Calculated properties

SnMgCaS4 (space group P2/m, no. 10); HSE06 hybrid DFT; calculated minimum vertical gap between the valence and conduction bands 2.30 eV
MgY2GeO6 (space group Pmc2_1, no. 26); HSE06 hybrid DFT; calculated minimum vertical gap between the valence and conduction bands 4.52 eV
ordered MgSe0.2S0.8 (space group R3m, no. 160); HSE06+D3; calculated minimum vertical gap between the valence and conduction bands 4.15 eV; calculated Eg (with SOC) 3.37 eV; mass per unit volume 3.16 g cm⁻³; E_compound − E_competing phases 28 meV/atom
wurtzite InSb (space group P63mc); HSE06 hybrid DFT; calculated minimum vertical gap between the valence and conduction bands 0.36 eV [observed: InSb (F-43m): band gap = 0.16 eV]